First-principles data

Compound & Symmetry & Case & Functional & Remark & Result & expt. \\
\hline
α-V2O5 & Pmmn & - & LDA & - & cell volume per atom 12 Å3/atom & volume = 12.80 Å³/atom (292 K, diffraction) \\
zabuyelite (lithium carbonate) & - & based on the r²SCAN-rVV10 crystal structure & r²SCAN & - & high-frequency dielectric constant ε$_{∞}$ 2.36 & - \\
Bi$_{2}$O$_{2}$Se (bismuth oxyselenide) & I4/mmm & - & RPBE & - & a 3.960 Å; c lattice constant 12.571 Å & a = 3.88, c = 12.16 Å (tetragonal layered) \\
NaH (sodium hydride) & Fm$\bar{3}$m & - & BLYP & - & ΔE$_{f}$ -0.3 eV per atom & formation enthalpy = -56 kJ/mol (298 K, calorimetry) \\
Li$_{2}$B$_{4}$O$_{7}$ (lithium tetraborate) & I4$_{1}$cd & - & BLYP & - & high-frequency dielectric constant ε$_{∞}$ 2.46 & - \\
double hexagonal close-packed lanthanum & - & - & r²SCAN+D4 & - & cell volume per atom 37 Å3/atom & volume = 37.42 Å³/atom (diffraction) \\
M'-yttrium tantalate & P2/c & - & HSEsol & - & cell volume per atom 12 Å3/atom & volume = 12.25 Å³/atom (diffraction) \\
delafossite copper indium oxide & - & - & GGA-PBE & the highest polar mode's & TO(Γ) frequency 582 1/cm & - \\
Bi$_{3}$(TeO$_{6}$)(BO$_{3}$) & P6$_{3}$ & - & optB88-vdW & - & cell volume per atom 14 Å3/atom & volume = 13.97 Å³/atom (293 K, diffraction) \\
alpha-bismuth oxide & P2$_{1}$/c & structure relaxed at the r²SCAN level & LC-ωPBE & - & theoretical direct gap E$_{g}$^dir 8.32 eV & Bi2O3 (β, tetragonal, P-421c): band gap = 2.58 eV \\
Fe2P & P-62m & - & rVV10 & - & ΔE$_{f}$ -0.4 eV per atom & formation enthalpy = -39 kcal/mol, or -0.564 eV/atom (298 K) \\
monoclinic KClO3 & P21/m & - & optB88-vdW & - & theoretical band-gap energy 5.3 eV & band gap = 8.0 eV (reflection and photoemission yield spectra) \\
beta-NbPt$_{3}$ & - & - & MACE-MPA-0 (a learned potential that was trained on PBE), at its own relaxed structure and not DFT's & - & cell volume per atom 16 Å3/atom & volume = 15.35 Å³/atom (diffraction) \\
orthorhombic perovskite neodymium gallate & - & - & revPBE & - & cell volume per atom 12 Å3/atom & volume = 11.44 Å³/atom (diffraction) \\
CaWO$_{4}$ (calcium tungstate) & I4$_{1}$/a & - & PBE+U & - & isotropic shear modulus 31.8 GPa; effective isotropic Young modulus Y 83.3 GPa; isotropic Poisson ratio ν 0.308; elastic stiffness constant C$_{11}$ 130 GPa; elastic stiffness constant C$_{12}$ 52.9 GPa; elastic stiffness constant C$_{13}$ 43.5 GPa & shear modulus = 37.41 GPa (tetragonal, 293 K, Hill average of measured adiabatic single-crystal elastic constants), Young's modulus = 96 GPa, Poisson's ratio = 0.31 (tetragonal, 293 K, Hill average of single-crystal elastic constants), C11 = 152.3 GPa (1.5 K, ultrasound velocities), C12 = 55.4 GPa (single crystal, 293 K), C13 = 50.4 GPa (single crystal, 293 K) \\
Tl2CdSnSe4 & I-42m & - & RPBE & - & ΔE$_{f}$ -0.5 eV per atom & - \\
211 MAX phase Ta$_{2}$AlC & - & - & B3LYP & without LO-TO splitting & highest phonon wavenumber at q = 0 (without LO–TO splitting) 653 1/cm & - \\
fluorite-type strontium fluoride & - & - & rVV10 & - & TO(Γ) frequency 220 1/cm & zone-centre TO phonon = 213 cm⁻¹ (300 K) \\
Nb-Ir compound Nb$_{3}$Ir & Pm$\bar{3}$n & - & BLYP & - & a 5.232 Å & a = 5.14 Å (A15) \\
eitelite Na$_{2}$Mg(CO$_{3}$)$_{2}$ & - & - & revPBE+D3 & - & a 4.972 Å; c lattice constant 16.365 Å & a = 4.942, c = 16.406 Å (single crystal, single-crystal X-ray diffraction) \\
jeppeite (potassium hexatitanate) & - & - & r²SCANh & - & cell volume per atom 13 Å3/atom & volume = 12.73 Å³/atom (diffraction) \\
magnetite (iron(II,III) oxide) & Fd$\bar{3}$m & - & vdW-DF-cx & - & cell volume per atom 10 Å3/atom & volume = 10.53 Å³/atom (10 K, diffraction) \\
HgSO4 & Pmn21 & - & optB88-vdW & - & ΔE$_{f}$ -1.1 eV per atom & formation enthalpy = -707.4 kJ/mol (powder, standard thermochemical table) \\
lakargiite (calcium zirconate) & - & - & SCAN & - & ΔE$_{f}$ -3.6 eV per atom & formation enthalpy = -1776 kJ/mol (powder, 298.15 K, hydrofluoric acid solution calorimetry) \\
rock-salt LaS & Fm-3m & - & r²SCANh & - & elastic stiffness constant C$_{33}$ 204 GPa; elastic stiffness constant C$_{44}$ 24.3 GPa; elastic stiffness constant C$_{66}$ 24.3 GPa & - \\
orthorhombic gadolinium scandate & - & - & GGA-PBE & - & spin moment at the Gd site 6.79 Bohr magnetons & - \\
cesium yttrium zinc selenide CsYZnSe$_{3}$ & Cmcm & - & revPBE+D3 & - & a 4.093 Å; unit-cell edge length b 15.875 Å; c lattice constant 10.815 Å & a = 4.141, b = 15.815, c = 10.928 Å (153 K, diffraction, on the paper's own axes) \\
BaMgF$_{4}$ (barium magnesium fluoride) & Cmc2$_{1}$ & - & rev-vdW-DF2 & - & isotropic shear modulus 31.8 GPa; effective isotropic Young modulus Y 80.9 GPa; isotropic Poisson ratio ν 0.272; elastic stiffness constant C$_{11}$ 135 GPa; elastic stiffness constant C$_{12}$ 35.0 GPa; elastic stiffness constant C$_{13}$ 63.8 GPa & shear modulus = 33.18 GPa (orthorhombic, 293 K, Hill average of measured single-crystal constants, ultrasonic pulse), Poisson's ratio = 0.269 (orthorhombic, 293 K, Hill average of single-crystal constants, ultrasonic pulse) \\
BaCrO$_{4}$ (barium chromate) & Pnma & - & vdW-DF3-opt2 & - & elastic stiffness constant C$_{33}$ 108 GPa; elastic stiffness constant C$_{44}$ 1.3 GPa; elastic stiffness constant C$_{66}$ 18.4 GPa & - \\
Ni3TeO6 & R3 & - & r²SCAN & - & v$_{L}$ 6.84 km s⁻¹; transverse sound velocity v$_{t}$ 3.66 km s⁻¹; θ$_{D}$ 559 K & - \\
chalcopyrite cadmium germanium arsenide & - & - & RPBE & - & elastic stiffness constant C$_{33}$ 65.2 GPa; elastic stiffness constant C$_{44}$ 34.8 GPa; elastic stiffness constant C$_{66}$ 32.5 GPa & C33 = 86.6 GPa (single crystal), C44 = 42.1 GPa (tetragonal, single crystal, 298 K), C66 = 42.3 GPa (single crystal) \\
EuB6 & Pm-3m & - & r²SCAN & - & cell volume per atom 10 Å3/atom & volume = 10.51 Å³/atom (diffraction) \\